First-principles data

## Zr<sub>3</sub>VSb<sub>2</sub>As<sub>2</sub> (space group P-6m2, #187)
SevenNet-0 (machine-learned potential) results
lowest optical phonon at the zone centre (negative if imaginary): 34.23 cm⁻¹

## Mo<sub>2</sub>NbVSe<sub>8</sub> (space group Pmm2, #25)
r²SCAN+D3(BJ) results
formation energy: -0.8 eV/atom

## MgSnCSe (space group Aem2, #39)
MACE-MPA-0 (machine-learned potential) results
formation energy: 0.1 eV/atom

## Y<sub>4</sub>ZnPdAu<sub>2</sub>Al<sub>8</sub> (space group Cm, #8), ε_[001] = -1.5%, uniaxial
r2SCAN results
lattice constant a: 8.765 Å
lattice constant b: 13.64 Å
lattice constant c: 5.496 Å
density: 6.231 g/cm³
mean distance to the nearest neighbour: 2.703 Å
shortest distance from Zn to its first shell of neighbours: 2.700 Å

## Ba5P2OSe (space group P4/mmm)
LDA results
computed band gap: 0.5 eV

## RuCoCu<sub>2</sub>Al<sub>2</sub> (space group Fmm2, #42)
r2SCAN results
lattice constant a: 4.660 Å
lattice constant b: 8.709 Å
lattice constant c: 7.741 Å
density: 7.211 g/cm³
mean distance to the nearest neighbour: 2.379 Å

## Zr<sub>2</sub>CoGe<sub>2</sub> (space group C2/m, #12), at 15 GPa
PBEsol results
volume: 15 Å³/atom

## Ca<sub>2</sub>SF<sub>2</sub> (space group P-3m1, #164)
AFQMC results
cohesive energy: 5.144 eV/atom

## ordered BeCd<sub>0.5</sub>Hg<sub>0.5</sub>Se<sub>2</sub> (space group I-42m, #121)
HSE06 results
computed smallest direct gap: 1.985 eV
hole mass (harmonic mean over directions): 0.299 m_e

## NbRuIrCu (space group Pmmm, #47), -1.2% (001) biaxial strain
r2SCAN results
volume: 14 Å³/atom

## ordered Cs<sub>0.75</sub>Na<sub>0.25</sub>Te (space group Immm, #71), ε_[001] = +0.8%, uniaxial
HSE06 results
volume: 50 Å³/atom

## B2 ScSb
RPA@r²SCAN results
formation energy: -0.7 eV/atom
expt.: ScSb (Fm-3m): formation enthalpy = -224 kJ/mol (298 K, direct synthesis calorimetry)

## NiPtF<sub>6</sub> (space group R-3, #148)
PBEsol results
formation energy: -1.5 eV/atom

## MgLaNi<sub>2</sub>Ga<sub>2</sub> (space group P-3m1, #164), +0.8% (0001) biaxial strain
LDA results
density of states within about 0.2 eV of the Fermi level: 0.612 states/eV per atom
energy relative to the unstrained cell: 1.386 meV/atom
mean in-plane stress, positive in tension: 1.714 GPa

## Gd<sub>6</sub>As<sub>2</sub>P<sub>3</sub>Te (space group C2/m, #12)
r2SCAN results
lowest optical phonon at the zone centre (negative if imaginary): 63.65 cm⁻¹

## Lu<sub>5</sub>Ru<sub>4</sub>In (space group P4/mmm, #123)
HSE06 results
remark: without LO-TO splitting
highest zone-center phonon: 171 cm-1

## Pb<sub>3</sub>SnTe<sub>4</sub> (space group C2/m, #12), +1% (001) biaxial strain
CHGNet 0.3.0 (machine-learned potential) results
volume: 35 Å³/atom

## chalcopyrite CdSiAs<sub>2</sub>
HSE06 results
lattice constant a: 5.914 Å
lattice constant c: 10.95 Å
density: 5.037 g/cm³
mean distance to the nearest neighbour: 2.435 Å
shortest distance from As to its first shell of neighbours: 2.363 Å
longest distance from As to its first shell of neighbours: 2.651 Å
expt.: a = 5.884, c = 10.882 Å (chalcopyrite, 298 K), density = 5.12 g/cm³ (chalcopyrite, X-ray density, X-ray diffraction)

## SnPAs<sub>2</sub> (space group R3m, #160)
BEEF-vdW results
volume: 25 Å³/atom

## 1T-TiSe<sub>2</sub> (space group P-3m1, #164), at 0.5 GPa
HSE06+D3(BJ) results
computed band gap: 0.0 eV
expt.: TiSe2 (1T, normal state (1x1x1), P-3m1) at ambient pressure: band gap = 0.08 eV (300 K, ARPES)

## Co<sub>2</sub>ZrSi<sub>2</sub> (space group I4/mmm, #139), uniaxial [100] strain of -3%, laterally clamped
HSE06 results
computed band gap: 0.0 eV

## MgTi<sub>2</sub>Pt<sub>9</sub> (space group P4/mmm, #123)
r2SCAN results
computed band gap: 0.0 eV

## ordered In<sub>0.5</sub>Ga<sub>0.25</sub>Al<sub>0.25</sub>P (space group P3m1, #156)
GW (G0W0 from PBE) results
computed band gap: 1.6 eV
expt.: In0.5Ga0.25Al0.25P (alloy, F-43m): band gap = 2.25 eV (disordered alloy, at direct-indirect crossover composition)

## TeAsI (space group C2/m)
rev-vdW-DF2 results
electron effective mass: 0.20 m_e

## H<sub>2</sub>Mg<sub>2</sub>O<sub>3</sub> (space group P-3m1, #164)
r²SCAN+D3(BJ) results
volume: 8 Å³/atom

## Cd2AlNS2 (space group Cmc21)
HSE06 results
computed band gap: 2.6 eV

## TaW<sub>3</sub>C<sub>2</sub>N<sub>2</sub> (space group Cm, #8), ε_[001] = -0.8%, uniaxial
PET-MAD-S 1.6 (machine-learned potential) results
volume: 10 Å³/atom

## Ca<sub>2</sub>ZnO<sub>3</sub> (space group P-3m1, #164)
LDA (VWN) results
computed band gap: 3.1 eV

## Ti<sub>3</sub>CoS<sub>6</sub> (space group R3, #146), R3 site ordering, fraction of unlike pairs = 45%
HSE06 results
remark: doubtful
computed band gap: 0.0 eV
expt.: Co0.3333TiS2 (alloy): band gap = 0 eV (a metal, no gap)

## orthorhombic Al₄Co₂IrNi (space group Pmm2, #25)
LDA results
magnetic moment: 0.0 μB/atom

## CuMoO<sub>4</sub> (space group Cmcm, #63), ε_[100] = +2.4%, uniaxial
HLE16 results
magnetic moment: 0.2 μB/atom

## HfNAt (space group Pmmn, #59)
rev-vdW-DF2 results
volume: 25 Å³/atom